compound	symmetry	case	theory	remark	result	lab value
(010)-oriented Ga5NiPdSr surface	Imm2	7.1 Å film	DFT (r2SCAN)	-	electron work function 3.87 eV	-
(100)-oriented InNbTa surface	I4mm	8.7 Å film	DFT (r2SCAN)	-	electron work function 3.74 eV	-
Au2IrSc	P4/mmm	Hf-for-Sc substitution, 1 in 8	PET-OMat-S (machine-learned potential)	-	ΔE_sub 0.28 eV	-
zinc aluminate spinel	-	Br-for-O substitution, 1 in 16	MACE-MPA-0 (machine-learned potential)	-	ΔE_sub 5.59 eV	-
Cr6HfP4	P-6m2	-	r2SCAN+rVV10	-	mean density of states in a window of roughly ±0.4 eV centred on E_F 0.950 states/eV per atom	-
Pd5Ti2Zr	Imm2	-	DFT (r2SCAN)	-	mean bond length at the Zr site for 14-fold coordination 2.961 Å	-
La4N2O3	C2/m	-	DFT (r2SCAN)	doubtful	hole effective mass m_h* harmonically averaged over directions 1.360 mₑ	-
Y4RuIr2	R-3m	-	r2SCAN+D3(BJ)	-	mean density of states in a window of roughly ±0.2 eV centred on E_F 0.466 states/eV per atom	-
Hf4CN2	P1	-	r2SCAN+rVV10+SOC	doubtful: it includes the strain energy of another functional's geometry	formation enthalpy -1.47 eV per atom	-
FeLa	R-3m	-	DFT-PBEsol	-	mean density of states in a window of roughly ±0.4 eV centred on E_F 1.214 states/eV per atom; spin polarization near the Fermi level -5.57 %; largest local magnetic moment (spin contribution) 1.166 μ_B	-
Al4Pt7Ni	Pm	-	DFT (r2SCAN)	-	S-wave velocity of the polycrystalline material 2.083 km s⁻¹; θ_D from the mean sound velocity 288.4 K	-
YCo2Zn10	C2/m	-	hybrid DFT (HSE06)	-	mean density of states in a window of roughly ±0.4 eV centred on E_F 0.302 states/eV per atom; spin polarization near the Fermi level -4.47 %; largest local magnetic moment (spin contribution) 1.879 μ_B	-
ZnAuCaSr	Amm2	-	PET-OMAD-S (machine-learned potential)	-	formation enthalpy -0.48 eV per atom	-
BaCuSe2	P4/nmm	-	rev-vdW-DF2	doubtful: it includes the strain energy of another functional's geometry	formation enthalpy -1.15 eV per atom	-
Cu2O	Cmcm	(110) surface, 13.1 Å film	DFT-PBEsol	-	EA 5.04 eV	Cu2O (cuprite, Pn-3m): electron affinity 3.2 eV
AlAg3	P-6m2	-	BLYP	doubtful: it includes the strain energy of another functional's geometry	formation enthalpy 0.01 eV per atom	-
BaBi2O6	Fddd	(010) surface, 4.0 Å film	DFT-PBEsol	-	surface formation energy 0.67 J/m²	-
NaBeP	P-6m2	(11-20) surface, 20.1 Å film	mTASK	-	ionization energy 4.06 eV	-
Fe2EuP2	I4/mmm	neutral vacancy on the Fe sublattice, 25-atom cell	DFT-PBEsol	-	average outward displacement of the defect's nearest neighbors -0.121 Å; maximum host-atom displacement 0.139 Å	-
Rh2CoSeS3	R-3m	-	DFT-PBEsol	-	mean density of states in a window of roughly ±0.4 eV centred on E_F 0.576 states/eV per atom; G_H 47.82 GPa; Young's modulus (Voigt–Reuss–Hill average) 129.7 GPa; maximum phonon frequency at Γ (simulation cell) 399.9 cm-1; Hill-averaged Poisson ratio 0.356; speed of sound (longitudinal, polycrystalline) 5.728 km s⁻¹	-
VTa2HfC3	R3m	-	DFT (LDA)	-	mean density of states in a window of roughly ±0.4 eV centred on E_F 0.616 states/eV per atom	-
(001)-oriented IrK2Cl2Br4 surface	C2/m	17.5 Å film	hybrid DFT (HSE06)	doubtful	calculated band gap 0.91 eV	-
(11-20)-oriented RuNb2 surface	P-3m1	6.7 Å film	MS-PBEl	doubtful: it includes the strain energy of another functional's geometry	surface formation energy 2.56 J/m²	-
Mg2GeSiN4	Pmn21	In-for-Si substitution, 1 in 4	DFT-PBEsol	-	net μ_spin per cell 1 μ_B; largest local magnetic moment (spin contribution) 0.154 μ_B	-
(110)-oriented CuNiCoTi surface	P4mm	6.3 Å film	DFT-PBEsol	-	electron work function 4.74 eV	-
(11-20)-oriented TiLi2N2 surface	P-3m1	6.1 Å film	hybrid DFT (HSE06)	-	mean nearest-neighbor separation 1.933 Å; slab thickness between the outermost nuclei 5.009 Å; shortest interatomic distance d_min 1.872 Å	-
Cr3InMg2S8	R-3m	Zn-for-Cr substitution, 1 in 6	DFT-PBEsol	not the ground state	net μ_spin per cell 14 μ_B; largest local magnetic moment (spin contribution) 2.762 μ_B	-
CoNi7	P-6m2	neutral B interstitial, 24-atom cell, Ni-rich	DFT-PBEsol	-	defect formation energy 0.46 eV	-
LiNbO3-type nickel titanium trioxide	-	-	DFT-PBEsol	not the ground state	largest local magnetic moment (spin contribution) 1.510 μ_B	NiTiO3 (R-3): ordered moment 2.25 μB (powder, for Ni, neutron diffraction)
Cs2UO4 (caesium uranate)	I4/mmm	(100) surface plane, 10.9 Å film	r2SCAN+D3(BJ)-ATM	-	surface formation energy 0.62 J/m²	-
Zr2N	I41/amd	(001) surface, 7.1 Å film	r2SCAN+SOC	-	electron work function 3.25 eV	-
PtBa6Sb2	P31m	-	MS-PBEl	-	mean density of states in a window of roughly ±0.4 eV centred on E_F 0.883 states/eV per atom	-